Simulation summary

formula	symmetry	case	method	remark	result	experiment
2H-WSe2	P63/mmc	+0.5% biaxial strain in the (0001) plane	GFN1-xTB (tight binding)	-	hole effective mass (harmonic mean over directions) 0.739 mₑ; energy difference ΔE with respect to the unstrained lattice 0.602 meV atom⁻¹; average in-plane normal stress (+ tensile, − compressive) 0.993 GPa	WSe2 (monolayer, P63/mmc): hole mass 0.45 m_e (monolayer, temperature dependence of Shubnikov-de Haas oscillation amplitude)
orthorhombic Ti2SrPbO6	Amm2	-	GGA-PBEsol	doubtful	hole effective mass (harmonic mean over directions) 1.458 mₑ	-
SnZnO2	P4mm	at 0.5 GPa	PBE+D3+U	doubtful	hole effective mass (harmonic mean over directions) 1.067 mₑ	-
TaNbO5	Pmn21	-	GGA-PBE	-	hole effective mass (harmonic mean over directions) 2.317 mₑ	-
rhombohedral Zn2CdMg2O5	R3m	-	GGA-PBE	-	hole effective mass (harmonic mean over directions) 0.622 mₑ	-
tetragonal Ag4FCl3	P4/mmm	biaxially strained by +1% in the (110) plane	GGA-PBEsol	-	hole effective mass (harmonic mean over directions) 0.659 mₑ; energy difference ΔE with respect to the unstrained lattice 0.656 meV atom⁻¹; average in-plane normal stress (+ tensile, − compressive) 0.640 GPa	-
tetragonal SnMg2SiN4	I-4	-	DFT-LDA	-	hole effective mass (harmonic mean over directions) 1.072 mₑ	-
MgZnSc4O8	F-43m	-	GGA-PBEsol	-	hole effective mass (harmonic mean over directions) 1.054 mₑ	-
alpha-Ge3N4	-	+3.6% strain along [0001], no Poisson relaxation	GGA-PBEsol	doubtful	hole effective mass (harmonic mean over directions) 1.501 mₑ	-
cubic CaSO4	F-43m	-1% uniaxial strain parallel to [111]	PBEsol+D3(BJ)	doubtful	hole effective mass (harmonic mean over directions) 3.429 mₑ	-
orthorhombic HgCuAgI4	P222	-	GGA-PBEsol	-	hole effective mass (harmonic mean over directions) 0.478 mₑ	-
monoclinic Ni3Pd3Rb4S8	C2	biaxially strained by +2% in the (001) plane	r²SCAN+rVV10	doubtful	hole effective mass (harmonic mean over directions) 2.542 mₑ	-
Cu2CdSnO4	C2/m	-1% biaxial strain in the (001) plane	GGA-PBEsol	doubtful: the gap is so narrow that the bands may be inverted	hole effective mass (harmonic mean over directions) 2.692 mₑ	-
ZrGeSi2O8	P3m1	-	r2SCAN meta-GGA	-	hole effective mass (harmonic mean over directions) 2.038 mₑ	-
rhombohedral ordered MgS0.5Se0.5	R-3m	biaxially strained by -1.2% in the (11-20) plane	PBEsol+D3(BJ)	-	hole effective mass (harmonic mean over directions) 0.396 mₑ; energy difference ΔE with respect to the unstrained lattice 2.595 meV atom⁻¹; average in-plane normal stress (+ tensile, − compressive) -1.995 GPa	-
GeF2	Pnma	-	vdW-DF	doubtful	hole effective mass (harmonic mean over directions) 7.135 mₑ	-